First-principles data

Formula  Space group  Case  Theory  Remark  Result  experiment
SrSnO3  Pm-3m  on the lattice of SrTiO3  PET-OMAD-S (machine-learned potential)  -  B0 269 GPa  -
L21 Ni2MnSn  -  biaxial ε∥ = -0.75%, (111) plane  GGA-PBE  -  calculated Eg 0.00 eV  -
trigonal Cd3Zn3Se2Te4  P3m1, trigonal  -  GGA-PBE  -  volume per atom 30.7 Å³ per atom  -
cubic Rb2PdF6  Fm-3m, cubic  biaxial ε∥ = -3%, (001) plane  GGA-PBEsol  -  volumetric mass density 4.299 g/cm3; mean nearest-neighbor separation 2.152 Å; shortest center-to-vertex distance in the Rb coordination polyhedron 2.947 Å; distance from Rb to its farthest first-shell neighbor 3.023 Å; strain perpendicular to the (001) plane 2.501 %  -
rhombohedral Sn3Si4Ge7  R3m, rhombohedral  29% unlike-species pairs, R3m ordering  r²SCAN+rVV10  doubtful: it includes the strain energy of another functional's geometry  formation energy per atom 0.09 eV/atom  -
monoclinic Ag5CuSn2  Pm, monoclinic  -  WC  -  DOS within ~0.2 eV of EF 0.263 states/eV per atom  -
trigonal ScGa3O6  P-3m1, trigonal  -  r²SCAN+rVV10  doubtful  hole effective mass (harmonic mean over directions) 0.793 m0  -
trigonal GaAlNSb  P3m1, trigonal  -  GGA-PBE  -  volume per atom 19.5 Å³ per atom  -
tetragonal InGaAl2N4  I-4, tetragonal  +2.4% strain along [100], no Poisson relaxation  GGA-PBEsol  -  calculated Eg 2.17 eV  -
tetragonal Fe4Co3Pt  P4/mmm, tetragonal  -  GGA-PBEsol  doubtful: it includes the strain energy of another functional's geometry  formation energy per atom -0.02 eV/atom  -
AuInGa4Se8  F-43m  -  GGA-PBEsol  -  DOS within ~0.4 eV of EF 0.078 states/eV per atom  -
rhombohedral Ta4WC5  R-3m, rhombohedral  -  r²SCAN  -  formation energy per atom -0.53 eV/atom  -
cubic PtNi3  Pm-3m, cubic  with the lattice vectors of MnNi3  r²SCAN  doubtful  net spin moment 0.65 μB/atom  unstrained PtNi3 (Cu3Au type, Pm-3m): saturation moment per atom = 0.415 μB (0 K, ordered state)
orthorhombic Ca2HfO4  Pbam, orthorhombic  -  SCAN  -  hole effective mass (harmonic mean over directions) 1.515 m0  -
rhombohedral Sc3LaO6  R3, rhombohedral  -  GGA-PBE  -  elastic tensor component C33 194.4 GPa; elastic tensor component C44 64.31 GPa; polycrystalline Poisson's ratio ν (Hill average) 0.301; vL (polycrystal) 7.068 km/s; S-wave velocity of the polycrystalline material 3.772 km/s; θD from elastic constants 533.6 K  -
tetragonal CdBi2  I4122, tetragonal  -  GGA-PBE  -  calculated Eg 0.00 eV  -
CsCl-type CsI  -  pressure: 8 GPa  SCAN  -  calculated Eg 4.00 eV  CsI (Pm-3m) at ambient pressure: band gap = 6.2 eV
β-Si3N4  P63/m, hexagonal  P63 before optimization  AM05  -  calculated Eg 4.21 eV  Si3N4 (amorphous): band gap = 5.0 eV (298 K)
GaAl5N3As3  P3m1  -  MACE-MPA-0 (machine-learned potential)  -  Voigt–Reuss–Hill shear modulus 36.31 GPa; VRH Young's modulus 97.74 GPa; elastic tensor component C11 136.2 GPa; elastic tensor component C12 78.30 GPa; elastic tensor component C13 84.21 GPa; elastic tensor component C33 207.3 GPa  -
LiCu3In2  P-3m1  -  AM05  -  formation energy per atom 0.20 eV/atom  -
famatinite-type Cu3AsSe4  -  -  LDA  -  volume per atom 20.5 Å³ per atom  -
rocksalt VN  Fm-3m, cubic  -  GGA-PBE  -  elastic tensor component C44 125.4 GPa; polycrystalline Poisson's ratio ν (Hill average) 0.284; vL (polycrystal) 9.236 km/s; S-wave velocity of the polycrystalline material 5.072 km/s; θD from elastic constants 816.1 K  Debye temperature = 420 K (B1, calorimetric, computed per mole of metal atoms only, low-temperature specific heat); VN (Fm-3m): Poisson's ratio = 0.256 (film, VRH average of measured elastic constants); VN (cubic, Fm-3m): C44 = 138 GPa (epitaxial single-crystal film on MgO(001), 1.2 um thick, SAW velocity directional variation)
hexagonal PdIrGe  P63/mmc, hexagonal  -  PBEsol+SOC  -  DOS within ~0.2 eV of EF 0.559 states/eV per atom  -
tetragonal AgGaSeTe  P4/mmm, tetragonal  -  PET-OMAD-S (machine-learned potential)  -  Voigt–Reuss–Hill shear modulus 23.48 GPa; VRH Young's modulus 63.43 GPa; elastic tensor component C11 100.5 GPa; elastic tensor component C12 84.21 GPa; elastic tensor component C13 34.48 GPa; elastic tensor component C33 131.1 GPa  -
rhombohedral Pb2ZrRuO6  R3m, rhombohedral  -  SevenNet-0 (machine-learned potential)  -  lowest ω_opt(Γ) (< 0 if imaginary) -105.4 cm-1  -
trigonal MoRe  P3m1, trigonal  pressure: 16 GPa  PW91  -  DOS within ~0.2 eV of EF 1.091 states/eV per atom; average electron speed at the Fermi level 3.895 10⁵ m/s  -
orthorhombic IrCoSi2  Pmn21, orthorhombic  -  LDA  -  DOS within ~0.2 eV of EF 0.403 states/eV per atom  -
tetragonal Na5Cd2As3  I4/mmm, tetragonal  -  GGA-PBEsol  -  formation energy per atom -0.31 eV/atom  -
rhombohedral AuGaSTe  R3m, rhombohedral  -  LAK  -  DOS within ~0.2 eV of EF 0.086 states/eV per atom  -
hexagonal LiGa2  P6/mmm, hexagonal  -  PET-MAD-S 1.6 (machine-learned potential)  -  elastic tensor component C44 15.31 GPa; polycrystalline Poisson's ratio ν (Hill average) 0.267; vL (polycrystal) 4.194 km/s; S-wave velocity of the polycrystalline material 2.363 km/s; θD from elastic constants 306.1 K  -
rhombohedral ScSb3Se3Te3  R3m, rhombohedral  -  SevenNet-0+D3(BJ) (machine-learned potential)  without LO-TO splitting  ω_max(Γ) 222 cm-1  -
HfTi2N3  I4/mmm  +1.2% biaxial strain in the (100) plane  GGA-PBE  -  volume per atom 10.6 Å³ per atom  -